DFT results

Compound	Symmetry	Case	lab value	Functional	Remark	Result
PbSnI6	R3	two-dimensional crystal, 2 layers	-	PBE+D3(BJ)	-	mean distance to the nearest neighbour 2.944 Å; height between the outermost atoms 10.08 Å; mean spacing of the layers 6.598 Å
GeSi5	Cmc21	point defect P_Ge, 16.7% P	-	r2SCAN meta-GGA	-	lattice constant a 3.888 Å; lattice constant b 10.70 Å; lattice constant c 12.61 Å; mean distance from the doped site to its 4 nearest neighbours 2.327 Å; change in volume per atom -0.819 %
rocksalt LaAs	-	(001) slab, 9.2 Å film	-	revPBE	doubtful: it includes the strain energy of another functional's geometry	surface energy 0.47 J/m2
In3AlO6	R3	point defect Cd_In (site 1 of 3), 1 in 12	-	PW91	doubtful: a missing or small moment may come from starting with too little spin, or none	net spin moment of the cell 0.000 μB; largest spin moment on one atom 0.000 μB
Sr2TiSnO6	P4/mmm	-	-	vdW-DF-C09	doubtful	hole mass (harmonic mean over directions) 1.121 m_e
Mg5CdSe4S2	Cm	-	-	MACE-MPA-0 (machine-learned potential)	-	formation energy -1.20 eV/atom
A-La2O3	-	(0001) slab, 6.2 Å film	La2O3 (P-3m1): electron affinity = 1.9 eV	PBE+D3	-	electron affinity 1.75 eV
MgTe	-	(10-10)-oriented slab, about 12 Å thick	-	HSE06@PBE	-	calculated smallest direct gap 3.187 eV
GeSe2	I-42d	(110) slab, 10.7 Å film	-	DFT (PBEsol)	doubtful: it includes the strain energy of another functional's geometry	surface energy 0.49 J/m2
chalcopyrite MgGeP2	-	(110) slab, 6.2 Å film	bulk MgGeP2 (sphalerite, F-43m): band gap = 2.0 eV	HSE06@PBE	-	calculated smallest direct gap 1.256 eV
Zr2PbSiO8	I-4m2	-	-	DFT (PBEsol)	-	volume 12.4 Å³/atom
GeSb2Se4	-	two-dimensional crystal	-	vdW-DF-C09	doubtful	electron affinity 4.86 eV
Sc2GaN3	Immm	Si substituting for N (site 1 of 2), 6.67% Si	-	vdW-DF2	doubtful: the moment doesn't fit the electron count, so bands are partly filled on this k-mesh	net spin moment of the cell 0.728 μB; largest spin moment on one atom 0.257 μB
In2AlGaP4	Cm	-	Al0.25Ga0.25In0.5P (alloy, F-43m): band gap = 2.25 eV (disordered alloy, at direct-indirect crossover composition)	rSCAN	-	calculated band gap 1.58 eV
Cd4S3Se	P3m1	-	-	DFT (PBEsol)	-	electron effective mass 0.09 m_e
WPt6Al6	Cm	point defect v_Al⁰ (site 4 of 4), 26-atom cell	-	DFT (PBEsol)	-	mean outward shift of the defect site's first shell of neighbours -0.040 Å; largest shift of a host atom 0.176 Å
Na2LiGaAs2	Cmce	(110) slab, 13.9 Å film	-	HSE06@PBE	-	calculated band gap 1.31 eV
AlGaCl6	C2	-	-	DFT-LDA	-	calculated smallest direct gap 3.594 eV
rutile SnO2	-	point defect N_O, under +3% of biaxial strain in the (001) plane, 25% N	-	DFT-LDA	-	lattice constant a 4.872 Å; lattice constant c 3.191 Å; mean distance from the doped site to its 3 nearest neighbours 2.106 Å; change in volume per atom 1.933 %
YRh2	Fd-3m	-	a = 7.498 Å (MgCu2 type (C15))	DFT (PBEsol)	-	lattice constant a 7.442 Å
PbSn2SSe2	P3m1	point defect Bi_Sn (next to 3 S and 3 Se), 12.5% Bi	-	r2SCAN meta-GGA	-	lattice constant a 4.276 Å; mean distance from the doped site to its 6 nearest neighbours 2.964 Å
Ge2TeSe	Pm	-	-	MACE-MPA-0 (machine-learned potential)	-	volume 26.2 Å³/atom
AgCu2Sn	Cmcm	(001) slab, 4.4 Å film	-	r2SCAN meta-GGA	-	work function 4.44 eV
InGaS3	R32	-	InGaS3 (P61): band gap = 2.73 eV (imaging spectroscopic ellipsometry)	AM05	doubtful: the k-points may have missed a band edge, or a crossing of bands	calculated widest gap near the Fermi level 0.507 eV; calculated gap between filled and empty levels 0.507 eV